DFT results

## AuSn8Sb in C222
BLYP results
remark: doubtful: it relaxed to a cell whose proportions differ from the given one's by over 8%
D(E) averaged from about 0.2 eV below to about 0.2 eV above E_F: 0.577 states/eV per atom

## KLaO2 in R-3m, +1.2% biaxial strain in the (10-10) plane
PET-OMat-S+D3(BJ) (machine-learned potential) results
remark: without LO-TO splitting
highest phonon wavenumber at q = 0 (without LO–TO splitting): 409 cm^-1

## MgGeNAs in P3m1, in the unit cell of MgGeNSb
DFT-PBEsol results
remark: without LO-TO splitting
highest phonon wavenumber at q = 0 (without LO–TO splitting): 652 cm^-1

## ordered Ge0.5Si0.5C in P-4m2, -1.5% (001) biaxial strain
DFT-PBE results
lowest zone-centre optic mode frequency (negative when imaginary): 281.4 cm^-1
one-third of the trace of the high-frequency dielectric tensor: 7.471

## V2Se5 in I4/mmm, under 1.5 GPa
WC results
D(E) averaged from about 0.2 eV below to about 0.2 eV above E_F: 0.711 states/eV per atom

## TaWCo6 in P-6m2
PET-OMat-S (machine-learned potential) results
volume: 11.8 Å³/atom

## Sc4VN5 in R-3m, shear strain of +6.75% between the [11-20] and [0001] directions
MACE-MPA-0 (machine-learned potential) results
strain energy per atom: 22.35 meV atom⁻¹
σ_shear: 9.983 GPa

## HfZrSe2Te2 in Pm
DFT (LDA) results
remark: doubtful: it includes the strain energy of another functional's geometry
formation energy: -1.10 eV per atom

## ordered Sn0.5Ge0.5Pb2 in P3m1, under 0.5 GPa
DFT-PBE results
computed electronic band gap: 0.00 eV

## AuCu3-type LaPd3, -3% biaxial strain parallel to (001), zero out-of-plane strain
PET-MAD-S 1.6 (machine-learned potential) results
remark: without LO-TO splitting
highest phonon wavenumber at q = 0 (without LO–TO splitting): 178 cm^-1

## SnW2O8 in Cmmm
PW91 results
computed electronic band gap: 0.00 eV

## YLuAl2O6 in P-3m1, -2% (10-10) biaxial strain
MACE-MPA-0 (machine-learned potential) results
volume: 11.5 Å³/atom

## Cd5HgS6 in Cm, +0.5% biaxial strain in the (001) plane
DFT-PBEsol results
a-axis length: 21.56 Å
b-axis lattice constant: 4.155 Å
length of lattice vector c: 7.126 Å
volumetric mass density: 5.274 g/cm3
average nearest-neighbour interatomic distance: 2.531 Å
shortest bond length from Cd to its first coordination sphere: 2.529 Å

## Na4AgCl5 in Immm, ε_[010] = -1.5%, uniaxial
PET-OMat-S (machine-learned potential) results
volume: 22.7 Å³/atom

## CoCu in R-3m
DFT (LDA) results
magnetic moment: 0.77 μ_B/atom

## Dy2Co3Ge5 in C2/c
DFT-PBE results
volume: 16.3 Å³/atom

## BaSrHf2O6 in Imm2, under 20 GPa
DFT-r2SCAN results
a-axis length: 5.652 Å
b-axis lattice constant: 7.950 Å
length of lattice vector c: 5.708 Å
volumetric mass density: 8.778 g/cm3
average nearest-neighbour interatomic distance: 2.118 Å
maximum first-shell bond length around barium: 3.152 Å

## Al2BN3 in P3m1
WC results
computed electronic band gap: 4.35 eV

## Fe2S3 in R-3c
DFT-PBEsol results
remark: doubtful
D(E) averaged from about 0.2 eV below to about 0.2 eV above E_F: 0.367 states/eV per atom

## Ti4C3N in R-3m, -2% (0001) biaxial strain
DFT-PBE results
computed electronic band gap: 0.00 eV

## moncheite (platinum ditelluride)
HSE06+SOC results
computed electronic band gap: 0.00 eV
measured: PtTe2 (layered 1T, P-3m1): band gap 0.5 eV (monolayer, scanning tunneling spectroscopy)

## TeMoSe6 in Pmm2
DFT-PBE results
volumetric mass density: 4.073 g/cm3
average nearest-neighbour interatomic distance: 2.460 Å
a-axis length: 4.473 Å
b-axis lattice constant: 9.722 Å
length of lattice vector c: 6.538 Å
mean first-shell distance ⟨R⟩ for the Se site: 2.544 Å

## AlGa3N2AsP in Cm
DFT-PBEsol results
volume: 15.8 Å³/atom

## A15 Nb3Au
DFT-PBE results
formation energy: -0.11 eV per atom